{"formula": "fcc Al", "xc": "r2SCANh", "average volume per atom [Å^3/atom]": 16, "measured": "volume 16.60 Å³/atom (diffraction)"}
{"formula": "Ba5Ta4O15", "sg": "P-3m1, #164", "case": "on the r2SCAN structure", "xc": "PBE0", "calculated Eg^dir [eV]": 5.32}
{"formula": "Ag", "sg": "Fm-3m", "xc": "AM05", "average volume per atom [Å^3/atom]": 17, "measured": "volume 17.06 Å³/atom (diffraction)"}
{"formula": "B1 KF", "xc": "r²SCAN", "elastic modulus C33 [GPa]": 76.7}
{"formula": "orthorhombic GeS", "sg": "Pnma, #62", "case": "on the r2SCAN+rVV10 structure", "xc": "G0W0@r2SCAN", "calculated Eg [eV]": 1.8, "measured": "band gap 1.69 eV (orthorhombic layered, 80 K, optical absorption)"}
{"formula": "ZnBr2", "sg": "I4_1/acd, #142", "xc": "GGA-PBEsol", "formation energy from the elements [eV atom⁻¹]": -0.9, "measured": "formation enthalpy -328 kJ/mol (298 K)"}
{"formula": "pyrite-type RuO2", "xc": "rev-vdW-DF2", "formation energy from the elements [eV atom⁻¹]": -1.1, "measured": "RuO2 (P42/mnm): formation enthalpy -72.8 kcal/mol (298 K)"}
{"formula": "B2 CsBr", "case": "on the r2SCAN+D4 structure", "xc": "r²SCAN", "high-frequency dielectric constant ε∞": 2.89, "measured": "electronic permittivity 2.78 (square of refractive index)"}